## CuCd2ScTe4 [I-42m]
r²SCAN results
hole effective mass mh* harmonically averaged over directions: 2.182 m₀
Hill shear modulus: 12.37 GPa
VRH Young's modulus: 33.95 GPa
single-crystal elastic constant C11: 55.75 GPa
single-crystal elastic constant C12: 38.32 GPa

## Pd2Rb3CsH8 [No. 81], at a pressure of 4 GPa
HLE17 results
remark: doubtful
hole effective mass mh* harmonically averaged over directions: 8.839 m₀

## ZnSnO3 [R32]
r²SCAN results
hole effective mass mh* harmonically averaged over directions: 1.659 m₀
Hill shear modulus: 61.09 GPa
VRH Young's modulus: 164.6 GPa
single-crystal elastic constant C11: 288.4 GPa
single-crystal elastic constant C12: 159.4 GPa

## HgAu2SiSe4 [No. 31]
TPSS results
remark: doubtful
hole effective mass mh* harmonically averaged over directions: 0.741 m₀

## CdNaF3 [No. 221]
MS-B86bl results
remark: doubtful
hole effective mass mh* harmonically averaged over directions: 1.041 m₀

## CBr3F [No. 62], at a pressure of 1.5 GPa
rVV10 results
remark: doubtful
hole effective mass mh* harmonically averaged over directions: 2.523 m₀

## ZnO [No. 160], -3% (10-10) biaxial strain, out-of-plane dimension fixed
PBEsol+D3 results
hole effective mass mh* harmonically averaged over directions: 0.485 m₀
observed: unstrained ZnO (P63mc): hole mass = 0.59 m_e (overall value)

## ZnMgSe2 [No. 26]
GGA-PBEsol results
hole effective mass mh* harmonically averaged over directions: 0.379 m₀

## α-MoNiO4 [No. 12], (001) biaxial strain, ε = +0.8%
r2SCAN+rVV10 results
hole effective mass mh* harmonically averaged over directions: 1.536 m₀
largest atomic spin magnetic moment: 1.659 μ_B
energy relative to the unstrained structure: 1.040 meV atom⁻¹
average in-plane stress (tensile positive): 1.706 GPa
observed: unstrained MoNiO4 (C2/m): ordered moment = 1.45 μB (for Ni, 1.5 K, neutron powder diffraction)

## HgCd2Mg2Te5 [No. 8], (001) biaxial strain, ε = -2%
GGA-PBEsol results
hole effective mass mh* harmonically averaged over directions: 0.210 m₀
energy relative to the unstrained structure: 4.252 meV atom⁻¹
average in-plane stress (tensile positive): -0.974 GPa

## CsIO3 [No. 160], (0001) biaxial strain, ε = -2.4%
BLYP results
hole effective mass mh* harmonically averaged over directions: 0.871 m₀
energy relative to the unstrained structure: 3.654 meV atom⁻¹
average in-plane stress (tensile positive): -1.120 GPa

## GeAs4S7 [P-3m1]
TASK results
hole effective mass mh* harmonically averaged over directions: 0.811 m₀

## AgSr2O2Cl [No. 166]
GGA-PBEsol results
remark: doubtful
hole effective mass mh* harmonically averaged over directions: 5.097 m₀

## BaCs2Ge2Te4 [No. 12], keeping the Cs2BaSn2Te4 lattice
r²SCAN results
hole effective mass mh* harmonically averaged over directions: 0.783 m₀

## TaCsAs2O8 [No. 12], +1% (010) biaxial strain, out-of-plane dimension fixed
r²SCAN results
remark: doubtful
hole effective mass mh* harmonically averaged over directions: 4.289 m₀

## LaHfNO2 [Pmma], at 2.5 GPa
r²SCAN results
hole effective mass mh* harmonically averaged over directions: 0.635 m₀

## C26H10N4Se4 [No. 2], keeping the C26H10N4S4 lattice
r2SCAN+D3(BJ) results
remark: doubtful
hole effective mass mh* harmonically averaged over directions: 1.530 m₀

## C6H4BBrO2 [No. 15]
rVV10 results
remark: doubtful
hole effective mass mh* harmonically averaged over directions: 2.734 m₀

## Li2Ti7Nb6O30 [P3], -4.5% uniaxial strain along [1-100]
GGA-PBEsol results
remark: doubtful: the cell isn't fully relaxed
hole effective mass mh* harmonically averaged over directions: 2.544 m₀
energy relative to the unstrained structure: 11.62 meV atom⁻¹
stress along the uniaxial loading direction (positive for tension): -7.131 GPa

## HgO [No. 154]
rev-vdW-DF2 results
hole effective mass mh* harmonically averaged over directions: 1.658 m₀

## NbLa2LiO6 [No. 14]
r²SCAN results
remark: doubtful
hole effective mass mh* harmonically averaged over directions: 2.425 m₀

## CuGe2O5 [No. 2], keeping the CdGe2O5 lattice
AK13 results
remark: doubtful
hole effective mass mh* harmonically averaged over directions: 5.484 m₀

## MgGa2SnN4 [Pmm2]
r²SCAN results
remark: doubtful
hole effective mass mh* harmonically averaged over directions: 1.212 m₀

## C22H12S2 [No. 1]
LDA results
hole effective mass mh* harmonically averaged over directions: 1.790 m₀